Calculated properties

HSE06+D3 gives SBr3 [Cm, No. 8] (remark: doubtful: two programs disagree under rev-vdW-DF2) an electron effective mass of 1.95 m_e.
HSE06 predicts that ZrPdCuIn [F-43m, No. 216] (on the lattice of TiPdCuIn) has an electronic DOS in a window of about ±0.2 eV centered on the Fermi energy of 0.238 states/eV per atom and an average Fermi velocity of 6.024 10⁵ m/s.
r²SCAN predicts that a sheet of TiSn2Se6 has an IP of 6.03 eV.
r²SCAN+rVV10 gives C11H8BrN3O [P-1] (at 4 GPa) (remark: doubtful) an electron effective mass of 2.33 m_e.
optPBE-vdW gives InGa3Sb2As2 [R3m, No. 160] (at 8 GPa) an average volume per atom of 25.3 Å3/atom.
MGGAC gives CsTiSe2 [C2/c, No. 15] (-2% biaxial strain in the (100) plane) a largest local spin magnetic moment μ_spin of 0.908 Bohr magnetons.
PBEsol gives UCr2 [Imma, No. 74] a lowest zone-center optical phonon frequency (negative if imaginary) of 83.90 cm-1.
PBEsol predicts that an isolated sheet of InTe has an IP of 5.48 eV.
SCAN predicts that Pt5NiAg4 [P4/mmm, No. 123] has an average volume per atom of 15.2 Å3/atom.
PET-OMat-S (machine-learned potential) gives VAu [R-3m, No. 166] a formation enthalpy of 0.17 eV per atom.
PBEsol predicts that BeHgGe2As4 [Aem2] has an average volume per atom of 22.4 Å3/atom.
PBEsol predicts that MnRu2Al3 [P4/mmm, No. 123] has a theoretical bandgap energy of 0.00 eV.
r²SCAN gives HfZr2PdNi3Sb4 [Pm, No. 6] (+1.6% biaxial strain in the (001) plane, other dimensions held) an electronic DOS in a window of about ±0.4 eV centered on the Fermi energy of 0.449 states/eV per atom, an E_strain of 6.744 meV per atom and an average of the two in-plane principal stresses (tension taken as positive) of 3.445 GPa.
HSE06 gives Ca2Ni2O5 [P4/mmm, No. 123] (+1.2% biaxial strain in the (110) plane) an average volume per atom of 11.1 Å3/atom.
When unstrained Ag2GeS3 (Cmc21) is measured, the volume is 22.06 Å³/atom (diffraction). HSE06 predicts that Ag2GeS3 [Cmc21, No. 36] (-1.2% uniaxial strain along [010]) has an average volume per atom of 22.5 Å3/atom.
PBEsol+DMFT gives TiMn2Fe5 [I4/mmm, No. 139] a largest lasting magnetic moment of any d shell in the paramagnetic regime of 2.978 Bohr magnetons and a largest instantaneous d-shell magnetic moment of 3.321 Bohr magnetons.
r²SCAN predicts that MgPb3Se2Te2 [R3m] has an electron effective mass of 0.23 m_e.
PBEsol gives C5H10N2S2 [C2/c] a theoretical minimum direct band gap of 3.315 eV.
HSE06 gives Sr2BiSbO2S3 [P-1] (P-1 order with 80% unlike pairs) a theoretical bandgap energy of 1.78 eV.
PBEsol predicts that VNiSi [Pnma, No. 62] (-2.4% uniaxial strain along [001]) has an average volume per atom of 11.8 Å3/atom.
HSE06+D3(BJ) gives C4H10F4GeS2 [P21/c, No. 14] (at 3 GPa) a theoretical minimum direct band gap of 6.076 eV.
PET-OMat-S (machine-learned potential) predicts that Ti4CoNi3Si4 [Pm, No. 6] has an average volume per atom of 13.1 Å3/atom.
When Mn2P2O7 (C2/m) is measured, the volume is 11.45 Å³/atom (diffraction). PBEsol predicts that thortveitite-type Mn2P2O7 has an average volume per atom of 11.4 Å3/atom.
r²SCAN gives a sheet of CdI2 an IP of 6.70 eV.
PBEsol gives Au2CuIn4 [C2/m, No. 12] (at 1 GPa) an average volume per atom of 20.3 Å3/atom.
PET-OMat-S (machine-learned potential) gives Pb5ZnS2Te4 [Cm, No. 8] a lowest zone-center optical phonon frequency (negative if imaginary) of 17.41 cm-1.
r²SCAN+rVV10 gives W2Ru2Cu3Ni [Cm, No. 8] an electronic DOS in a window of about ±0.4 eV centered on the Fermi energy of 0.702 states/eV per atom.
MS-PBEl gives ScAgO2 [P3m1, No. 156] a formation enthalpy of -2.16 eV per atom.
HSE06 predicts that Be3HgZn3Se7 [R3m, No. 160] (on the lattice of Be3HgZn3S7) has a theoretical bandgap energy of 2.02 eV.
MACE-MPA-0 (machine-learned potential) predicts that Co2Al3 [P-3m1, No. 164] (+2% biaxial strain in the (11-20) plane, other dimensions held) has an E_strain of 10.73 meV per atom and an average of the two in-plane principal stresses (tension taken as positive) of 5.963 GPa.
r²SCAN0 predicts that Mg3Sn4GeO8 [Pm, No. 6] (at 3 GPa) has a theoretical minimum direct band gap of 2.012 eV.
r²SCAN+D3(BJ) predicts that Ti2Se3Te [P-6m2] has an electronic DOS in a window of about ±0.4 eV centered on the Fermi energy of 0.547 states/eV per atom.